With PBEsol, with the gap widened to HSE06's, we obtain for AgMg2InTe4 [I-42m] an optical dielectric constant ε∞ with the gap opened to match HSE06 of 6.5 and a static relative permittivity εr with the bandgap opened to match HSE06 of 8.9. Calculations on Nd4SbTe3 [I4/mmm] with DFT-r2SCAN yield a clean-limit coherence length (r2SCAN) of 3387 nm, a clean-limit London penetration depth (r2SCAN) of 53 nm, a r2SCAN-calculated λ × mean-squared phonon energy of 48 meV², a logarithmic average phonon frequency ω_log in r2SCAN of 9.3 meV and a Bc(0 K) of 1 mT. Calculations on NaCaTiTaO6 [Pc] with r2SCANh yield an optical dielectric constant of 4.80, a lowest Γ-point optical vibrational wavenumber of 81 1/cm and a highest phonon frequency at Γ with the non-analytical term correction of 897 1/cm. Calculations on CsRbSe5 [P212121] with r2SCAN+rVV10 yield an average volume per atom of 32.6 Å^3/atom. Calculations on MgZn7Se8 [F-43m] with DFT-r2SCAN yield a mass per unit volume of 5.00 g cm⁻³, a ΔE vs. competing phases of 8 meV per atom and a cohesive energy (E_coh) of 2.93 eV/atom. Calculations on Ge2Se(010) [Cmcm] with r2SCAN+rVV10 yield an E_surf of 0.17 J/m2. With r2SCAN, harmonic, we obtain for Cu2ScTe3 [C2/m] a r2SCAN rms vibrational amplitude of Cu per Cartesian direction at 298 K of 0.1198 Å. Calculations on Cd4SeS3 [P-43m] with r2SCAN+rVV10 yield a shear modulus of 16 GPa and a Young's modulus E of 43 GPa. Calculations on Na7BiO6 [R3] with r2SCANh yield a static k value of 8.4. Calculations on BaCd4Ge2 [P42/mnm] (spin-orbit: if heavy) with r2SCAN with the coupling to phonons yield an electronic heat capacity coefficient calculated with r2SCAN, after any correction for spin-orbit interaction of 10.87 mJ/(mol K²). With DFT-r2SCAN, we obtain for K2HgGeTe4(211) [I-42m] an E_surf of 0.25 J/m2. With Meep, on r2SCAN+rVV10, we obtain for Ho2InTe [Fm-3m] an extinction ratio of the wire grid at 365 nm of 24.0 dB and a pass-axis transmittance of the wire grid at 365 nm of 65 %. With DFT-r2SCAN, we obtain for Sr2SbCl [I41/amd] a mass per unit volume of 3.97 g cm⁻³, a ΔE vs. competing phases of 55 meV per atom and a cohesive energy (E_coh) of 3.71 eV/atom. Calculations on Fe8Al3 [R-3m] with r2SCAN, from the optical spectrum yield a plasma frequency ωp of the free electrons of 5.83 eV. With Boltzmann equation in the hybrid HSE06, we obtain for AlSb [F-43m] (temperature: 300) an average lattice thermal conductivity at 300 K from the Boltzmann transport equation (HSE06) of 60.61 W/m-K, a phonon thermal conductivity κph in the direction where it is lowest, from the Boltzmann equation with HSE06 at 300 K of 60.61 W/m-K, a ratio of κL along the most conductive direction to that along the least conductive at 300 K (Boltzmann transport, HSE06) of 1.00, an average phonon linewidth as a percentage of frequency at 300 K from a BTE calculation at the HSE06 level of 0.16 % and an off-diagonal share of the lattice thermal conductivity at 300 K in an HSE06 BTE calculation of 0.40 %. In experiments on it, the thermal conductivity is 0.56 W/(cm K). With DFT-HSE06, we obtain for Cs2PbO3 [Cmcm] a calculated minimum direct energy gap of 2.90 eV. With DFT-HSE06, we obtain for BaLaGaO4 [Cmc21] an average volume per atom of 14.5 Å^3/atom. When BaLaGaO4 (P212121) is measured, the volume is 15.42 Å³/atom (diffraction). With DFT-r2SCAN, we obtain for Cd6PtO8 [Fm-3m] a lattice contribution to the thermal conductivity at 300 K, maximized over direction (Boltzmann equation, r2SCAN functional) of 5.29 W/m-K. Calculations on WO2F [C2/c] with Boltzmann equation in r2SCAN+U (remark: without scattering by spins) yield a lattice thermal conductivity anisotropy κ_max/κ_min at 300 K (r2SCAN+U, BTE) of 1.24, a minimum over directions of the lattice thermal conductivity κl at 300 K from Boltzmann transport using r2SCAN with a Hubbard U correction of 10.29 W/m-K, an orientation-averaged phonon thermal conductivity at T = 300 K from r²SCAN+U Boltzmann transport calculations of 11.79 W/m-K and an average κ_lat (r2SCAN+U, 300 K, grain size 50 nm) of 9.3 W/m-K. Calculations on ScSeS [C2/m] with DFT-HSE06 yield a calculated electronic band gap of 1.81 eV. With DFT-HSE06, we obtain for La2SiO5 (lanthanum oxyorthosilicate) [P21/c] a largest principal value of the lattice thermal conductivity tensor at 300 K (HSE06, phonon BTE) of 3.46 W/m-K. With DFT-r2SCAN, we obtain for PbTi2O5 [Pmmn] a mass per unit volume of 5.78 g cm⁻³, a ΔE vs. competing phases of 39 meV per atom and a cohesive energy (E_coh) of 6.10 eV/atom. With DFT-r2SCAN, we obtain for Ta2Mn [I4/mmm] an intermediate-to-maximum principal plasma frequency ratio of 1, a solar absorptivity of a planar surface of 41 %, a luminous transmittance in daylight (10 nm film) of 11 %, a −ε1/ε2 at 633 nm of 0.00, a reflectance (633 nm) of 59 % and a reflectance difference between polarizations at 633 nm of 0 points. Calculations on Sc5Ge3 [P63/mcm] with DFT-r2SCAN yield a r2SCAN λ⟨ω²⟩ with spin-orbit correction where applied of 122 meV² and an Allen-Dynes logarithmic average frequency ωln (r2SCAN, any SOC correction included) of 20.1 meV.